First-principles data

crystal & symmetry & case & functional & result & experimental value \\
\hline
Zr5Cu3 & P4/mmm & +1% biaxial strain in the (001) plane & DFT (r2SCAN) & lattice parameter along the a axis 3.242 Å; c-axis lattice parameter 14.41 Å; mass per unit volume 7.091 g/cm^3; nearest-neighbor distance averaged over all atoms 2.847 Å; shortest Zr–neighbor distance in the first coordination shell 2.820 Å; distance from Zr to its farthest first-shell neighbor 3.426 Å & - \\
Ta$_{2}$Mo$_{5}$ & R-3m & -1% biaxial strain parallel to (10-10) & DFT (r2SCAN) & lattice parameter along the a axis 4.529 Å; c-axis lattice parameter 19.23 Å; mass per unit volume 12.40 g/cm^3; nearest-neighbor distance averaged over all atoms 2.700 Å; shortest Ta–neighbor distance in the first coordination shell 2.742 Å; distance from Ta to its farthest first-shell neighbor 3.189 Å & - \\
Pt$_{7}$Ni$_{4}$ & P-1 & -1% biaxial strain parallel to (010) & DFT-PBEsol & lattice parameter along the a axis 4.555 Å; b 4.706 Å; c-axis lattice parameter 6.999 Å; mass per unit volume 18.02 g/cm^3; nearest-neighbor distance averaged over all atoms 2.603 Å; shortest Pt–neighbor distance in the first coordination shell 2.590 Å & - \\
TlFeF$_{6}$ & R-3 & - & DFT (r2SCAN) & lattice parameter along the a axis 5.145 Å; mass per unit volume 5.655 g/cm^3; nearest-neighbor distance averaged over all atoms 1.961 Å & - \\
ordered Mg$_{0.5}$Cd$_{0.5}$CoNiIn & P-4m2 & - & DFT-PBEsol & lattice parameter along the a axis 4.311 Å; c-axis lattice parameter 6.145 Å; mass per unit volume 8.747 g/cm^3; nearest-neighbor distance averaged over all atoms 2.640 Å; shortest Ni–neighbor distance in the first coordination shell 2.633 Å; distance from Ni to its farthest first-shell neighbor 2.661 Å & - \\
AgInSeTe & R3m & +2.4% biaxial strain in the (0001) plane & DFT (r2SCAN) & lattice parameter along the a axis 4.590 Å; c-axis lattice parameter 21.12 Å; mass per unit volume 5.549 g/cm^3; nearest-neighbor distance averaged over all atoms 2.742 Å; shortest Te–neighbor distance in the first coordination shell 2.717 Å; distance from Te to its farthest first-shell neighbor 2.751 Å & - \\
MgCdZn4S2Se4 & P1 & - & DFT-PBEsol & lattice parameter along the a axis 6.935 Å; b 6.935 Å; c-axis lattice parameter 6.939 Å; mass per unit volume 4.748 g/cm^3; nearest-neighbor distance averaged over all atoms 2.393 Å & - \\
pyrochlore Lu$_{2}$V$_{2}$O$_{7}$ & - & ferromagnetically ordered & DFT (r2SCAN) & lattice parameter along the a axis 9.919 Å; mass per unit volume 7.674 g/cm^3; nearest-neighbor distance averaged over all atoms 1.991 Å & Lu2V2O7 (Fd-3m): a = 9.937 Å (powder XRD) \\
BaCuBiS3 & P21/m & -0.75% uniaxial strain along [010] & DFT (r2SCAN) & lattice parameter along the a axis 8.745 Å; b 4.026 Å; c-axis lattice parameter 8.883 Å; mass per unit volume 5.551 g/cm^3; nearest-neighbor distance averaged over all atoms 2.647 Å; shortest S–neighbor distance in the first coordination shell 2.368 Å & - \\
Ag$_{2}$BiAsSe$_{4}$ & Imma & - & DFT (r2SCAN) & lattice parameter along the a axis 7.973 Å; b 8.181 Å; c-axis lattice parameter 11.39 Å; mass per unit volume 7.287 g/cm^3; nearest-neighbor distance averaged over all atoms 2.816 Å; shortest Ag–neighbor distance in the first coordination shell 2.786 Å & - \\
ordered Hf$_{0.25}$Zr$_{0.75}$Se$_{1.5}$Te$_{0.5}$ & P3m1 & at p = 4.5 GPa & r²SCAN+rVV10 & lattice parameter along the a axis 3.740 Å; c-axis lattice parameter 24.05 Å; mass per unit volume 6.732 g/cm^3; nearest-neighbor distance averaged over all atoms 2.690 Å & - \\
LiNbO3-type ZnGeO$_{3}$ & R3c & -2.4% biaxial strain parallel to (11-20) & DFT (r2SCAN) & lattice parameter along the a axis 4.959 Å; c-axis lattice parameter 12.75 Å; mass per unit volume 6.688 g/cm^3; nearest-neighbor distance averaged over all atoms 1.876 Å; shortest O–neighbor distance in the first coordination shell 1.848 Å; distance from O to its farthest first-shell neighbor 1.976 Å & - \\
Ag2ZnSnS4 & I-42m & at 4.5 GPa & hybrid DFT (HSE06) & lattice parameter along the a axis 5.372 Å; c-axis lattice parameter 12.03 Å; mass per unit volume 5.050 g/cm^3; nearest-neighbor distance averaged over all atoms 2.372 Å; shortest Sn–neighbor distance in the first coordination shell 2.383 Å; distance from Sn to its farthest first-shell neighbor 2.383 Å & Ag2ZnSnS4 (pirquitasite, I-4) at ambient pressure: density = 4.822 g/cm³ (calculated from X-ray cell, X-ray diffraction); Ag2ZnSnS4 (pirquitasite, stannite type, I-42m) at ambient pressure: a = 5.786, c = 10.829 Å \\
AuSe$_{2}$Br$_{6}$ & P-1 & at p = 1 GPa & r²SCAN+D3(BJ) & lattice parameter along the a axis 4.128 Å; b 7.611 Å; c-axis lattice parameter 8.711 Å; mass per unit volume 5.303 g/cm^3; nearest-neighbor distance averaged over all atoms 2.406 Å; shortest Br–neighbor distance in the first coordination shell 2.332 Å & - \\
SrAuO2 & R-3m & - & DFT (r2SCAN) & lattice parameter along the a axis 3.914 Å; c-axis lattice parameter 17.98 Å; mass per unit volume 6.609 g/cm^3; nearest-neighbor distance averaged over all atoms 2.062 Å & - \\
Sr$_{2}$Cu$_{3}$O$_{5}$ & Cmmm & uniaxial strain ∥ [100]: +1.6% & DFT (r2SCAN) & lattice parameter along the a axis 3.978 Å; b 19.17 Å; c-axis lattice parameter 3.469 Å; mass per unit volume 5.597 g/cm^3; nearest-neighbor distance averaged over all atoms 2.040 Å; shortest Cu–neighbor distance in the first coordination shell 1.876 Å & Sr2Cu3O5 (Cmmm): a = 3.929 Å (290 K, powder X-ray diffraction, on the paper's own axes) \\